When Nb4Mo3Pt (space group Pmmm) is calculated with SCAN+rVV10, the atomic volume is 16.4 Å³ per atom.
When AgMg2Ga (space group R3m) is calculated with r²SCAN (remark: without LO-TO splitting), the highest Γ-point phonon frequency is 258 cm-1.
When ScPdAs (space group Pnma) is calculated with GGA-PBEsol, the bulk modulus B is 137 GPa.
We ran HISS on silver astatide (space group F-43m) and found that its computed direct band gap is 1.848 eV.
When Cu2Ga2STe3 (space group C2) (under +3.6% shear between [100] and [010]) is calculated with HSE06, the computed direct band gap is 1.393 eV, the ΔE vs. the undeformed cell is 4.104 meV per atom and the shear stress σs is 1.448 GPa.
When HfZrBr8 (space group P2) is calculated with MACE-MPA-0+D3(BJ) (machine-learned potential), the formation energy per atom is -1.72 eV/atom.
We ran GGA-PBEsol on Ni2Ga2Al (space group P-3m1) (biaxial ε∥ = -1%, (0001) plane) and found that its atomic volume is 13.2 Å³ per atom.
When zinc blende indium(III) phosphide (biaxial ε∥ = -1.5%, (110) plane) is calculated with GGA-PBEsol, the atomic volume is 24.9 Å³ per atom. In experiments on unstrained InP (F-43m), the volume is 25.03 Å³/atom (diffraction).
We ran revPBE0 on yttrium mononitride (space group P63/mmc) and found that its computed direct band gap is 2.771 eV. When YN (Fm-3m) is measured, the smallest direct gap is 1.45 eV (powder, optical absorption edge).
We ran PBE0 on Fr2PI3Br2 (space group Cm) and found that its bulk modulus B is 7 GPa.
When VIr3 (space group P63/mmc) is calculated with r²SCAN, the volumetric mass density is 18.91 g/cc, the avg. NN distance rNN is 2.666 Å, the a is 5.425 Å, the c-axis lattice parameter is 4.325 Å and the V-site bond length averaged over the 12 nearest neighbours is 2.689 Å.
We ran rMGGAC on Na2MgSnSe4 (space group I-4) and found that its electron effective mass is 0.40 m0.
We ran rVV10+SOC on CsRbLi4AsP (space group Pmm2) and found that its formation energy per atom is -0.61 eV/atom.
When Be2C3 (space group Pnnm) is calculated with GGA-PBEsol, the static εr is 13.0.
When RbK2InCl4 (space group P2/m) is calculated with HSE06+BSE, the binding energy of the lowest Q = 0 exciton is 1.048 eV, the energy of the first bright exciton is 3.335 eV and the n(589 nm) with excitonic effects is 1.994.
We ran GGA-PBEsol on LaYPS (space group R3m) and found that its elastic modulus C13 is 66.49 GPa, its elastic modulus C33 is 133.9 GPa, its elastic modulus C44 is 74.97 GPa, its direction-averaged Drude plasma frequency is 4.705 eV, its in-plane Drude plasma frequency is 4.628 eV and its Drude plasma energy ħω_p along the c axis is 4.855 eV.
We ran HSE06 on Ca2Sc2O5 (space group P4/mmm) and found that its computed VBM–CBM gap is 3.83 eV.
When HfSiC2 (space group Pmn21) is calculated with PET-OMAD-S (machine-learned potential), the lowest zone-centre optic mode frequency (negative when imaginary) is 113.4 cm-1.
We ran PBEsol+SOC on LaAlBr6 (space group Fm-3m) and found that its electron effective mass is 0.46 m0.
When Ni3In2Ge (space group P6/mmm) is calculated with MACE-MPA-0 (machine-learned potential) (remark: without LO-TO splitting), the highest Γ-point phonon frequency is 258 cm-1.
When Sc2MoAl2Ga (space group C2/m) is calculated with PET-OMAD-S (machine-learned potential), the formation energy per atom is -0.44 eV/atom.
We ran LDA on C54 TiSi2 (space group Fddd) (+2.4% uniaxial strain along [001]) and found that its electronic density of states near the Fermi level (within about 0.2 eV) is 0.396 states/eV per atom.
When TaSi3C4 (space group R3m) is calculated with r²SCAN, the atomic volume is 11.3 Å³ per atom.
When InGa3AlSb5 (space group R3m) (+1% biaxial strain in the (0001) plane) is calculated with GAM, the atomic volume is 33.3 Å³ per atom.